Computed values

## Ta2Ru3Co3 (space group Pmmm)
PBE+rVV10L results
V/N: 13.3 Å3/atom

## La2O3 (space group P6/mmm), +1% isotropic strain within the (0001) plane
MACE-MPA-0 (machine-learned potential) results
V/N: 23.3 Å3/atom
experiment: unstrained La2O3 (Ia-3): volume = 18.62 Å³/atom (diffraction)

## ordered Ge0.9Si0.1 (space group R3m), -1.2% isotropic strain within the (0001) plane
GFN1-xTB (tight binding) results
V/N: 23.8 Å3/atom

## WTi3Si4 (space group Pm), ε_[100] = +1%, uniaxial
PET-OMat-S (machine-learned potential) results
V/N: 14.7 Å3/atom

## LaYCr2O6 (space group R3), at a pressure of 2.5 GPa
PBE results
V/N: 11.4 Å3/atom

## tetragonal PbTiO3 (space group P4mm)
PBE results
V/N: 14.1 Å3/atom
experiment: volume = 12.63 Å³/atom (diffraction)

## Sr2TiPbO6 (space group P4/mmm), at a pressure of 5 GPa
PET-OMAD-S (machine-learned potential) results
V/N: 13.0 Å3/atom

## WMoS2Se2 (space group P-6m2), -0.5% isotropic strain within the (0001) plane
rev-vdW-DF2 results
V/N: 19.4 Å3/atom